Computed values

N12 gives CuAl2AsS2 (I-4m2, No. 119) a bulk modulus of 82 GPa.
MACE-MPA-0 (machine-learned potential) predicts that In5PBi2Sb2 (R3m, No. 160) has a bulk modulus of 40 GPa.
DFT-r2SCAN predicts that Pb3SeTe2 (P-3m1, No. 164) has a bulk modulus of 45 GPa.
PET-OMat-S (machine-learned potential) gives In4NP2Sb (P3m1, No. 156) a bulk modulus of 54 GPa.
DFT-HSE06 predicts that ScNbCr4 (F-43m, No. 216) has a bulk modulus of 216 GPa.
DFT-HSE06 gives Zr3GaC (Pm-3m, No. 221) a bulk modulus of 148 GPa.
PET-OMat-S (machine-learned potential) gives Sn3SiO8 (Immm, No. 71) a bulk modulus of 181 GPa.
DFT-PBEsol predicts that SrMgIn2Al (I-4m2) has a bulk modulus of 45 GPa.
rVV10 predicts that K2ThBr6 (P-31m, No. 162) has a bulk modulus of 10 GPa.
DFT (LDA) predicts that MgGeN2 (magnesium germanium nitride) (I-42d, No. 122) has a bulk modulus of 168 GPa.
DFT-r2SCAN predicts that FeCoAl2 (Fm-3m) (at 5 GPa) has a bulk modulus of 219 GPa.
rVV10 predicts that LiReCl6 (C2/m, No. 12) has a bulk modulus of 19 GPa.
In the lab, GaP (F-43m) shows a bulk modulus of 89 GPa (cubic). AFQMC predicts that zinc-blende gallium phosphide has a bulk modulus of 92 GPa.
DFT-PBEsol gives TiPdAl (P63/mmc, No. 194) a bulk modulus of 151 GPa.
DFT-PBEsol predicts that InAl4SbAs4 (R3m, No. 160) has a bulk modulus of 64 GPa.
SevenNet-l3i5 (machine-learned potential) predicts that ZrVAs2 (P63mc) (remark: not the ground state) has a bulk modulus of 108 GPa.
DFT-PBEsol predicts that RbAlSbH (R3m, No. 160) has a bulk modulus of 28 GPa.
DFT-r2SCAN predicts that HgZrPd (P4/nmm, No. 129) has a bulk modulus of 91 GPa.
Measurements on SrSi2 (SrSi2 type, P4332) find a bulk modulus of 50.3 GPa. PET-OMat-S (machine-learned potential) predicts that SrSi2 (strontium disilicide) (P-3m1, No. 164) has a bulk modulus of 54 GPa.
rVV10 predicts that AuN2Te (P-1) has a bulk modulus of 11 GPa.
GAM predicts that Ti2N2O (Cmc21, No. 36) has a bulk modulus of 96 GPa.
PET-OMAD-S+D3(BJ) (machine-learned potential) predicts that Ba4P2ClBr (P2/m, No. 10) has a bulk modulus of 32 GPa.
PET-OMAD-S (machine-learned potential) gives VAl (P21/m, No. 11) a bulk modulus of 142 GPa.
DFT-PBEsol predicts that LaYGaAl (Amm2, No. 38) has a bulk modulus of 57 GPa.
PET-OMAD-S (machine-learned potential) gives CaAg2SiS4 (I-42m, No. 121) a bulk modulus of 53 GPa.
PET-OMAD-S (machine-learned potential) predicts that Zn5In2S8 (I-4m2) has a bulk modulus of 56 GPa.
HISS predicts that TiCoAl (I4mm, No. 107) has a bulk modulus of 166 GPa.
SOGGA predicts that AlIn3Se4 (Pm-3m, No. 221) has a bulk modulus of 65 GPa.
Experiment gives Sn0.8Ge0.2Te (alloy, Fm-3m) a bulk modulus of 36.89 GPa (diamond-anvil synchrotron X-ray diffraction at room temperature). GAM predicts that Sn4GeTe5 (R-3m) has a bulk modulus of 31 GPa.
PET-OMAD-S (machine-learned potential) gives CsRb4ICl4 (Imm2, No. 44) a bulk modulus of 14 GPa.
DFT-PBEsol gives Mg4ZnO5 (I4/m, No. 87) a bulk modulus of 163 GPa.
DFT-PBEsol gives In3Al3P2Sb4 (P3m1) a bulk modulus of 54 GPa.